{"formula": "Zn3Al3V2", "sg": "C222, no. 21", "xc": "DFT (PBEsol)", "isotropic Poisson ratio (VRH)": 0.268, "polycrystalline longitudinal sound velocity [km s⁻¹]": 6.086, "S-wave velocity of the polycrystalline material [km s⁻¹]": 3.424, "Debye temperature derived from elastic moduli [K]": 470.0}
{"formula": "AuF3", "sg": "R-3m, no. 166", "xc": "HSE06 hybrid DFT", "calculated band gap [eV]": 0.0}
{"formula": "cubic SrSi2", "xc": "r2SCAN meta-GGA", "isotropic Poisson ratio (VRH)": 0.266, "polycrystalline longitudinal sound velocity [km s⁻¹]": 5.694, "S-wave velocity of the polycrystalline material [km s⁻¹]": 3.215, "Debye temperature derived from elastic moduli [K]": 372.8, "experiment": "Debye temperature 380 K (polycrystal, from elastic constants, quoted from Hashimoto et al.)"}
{"formula": "Ga2AlPSb2", "sg": "Imm2", "xc": "PET-OMAD-S (machine-learned potential)", "cell volume per atom [Å³ per atom]": 26}